Computed values

| Crystal | Space group | Case | Theory | Result | experiment |
|---|---|---|---|---|---|
| triclinic CaGe2O5 | - | -2% biaxial strain in the (100) plane | r2SCAN+D3(BJ)-ATM | atomic volume 11.0 Å3/atom | unstrained CaGe2O5 (P-1): volume = 11.35 Å³/atom (diffraction) |
| 2H-CuAlO2 | P63/mmc | -3.6% biaxial strain in the (11-20) plane, other dimensions held | r2SCAN | static dielectric constant κ 8.9 | unstrained CuAlO2 (R-3m): static permittivity = 5.5 (single crystal, along c, polarized infrared reflectance) |
| ThCr2Si2-type SrCo2Si2 | - | - | r2SCAN | density of electronic states g(E) within roughly 0.2 eV on either side of the Fermi level 0.339 states/eV per atom | - |
| tetragonal RbMgBi | P4/nmm, tetragonal | -2.25% biaxial strain in the (110) plane, other dimensions held | HSE06 | frequency of the lowest Γ-point optical mode (negative values denote imaginary frequencies) 53.19 cm^-1 | - |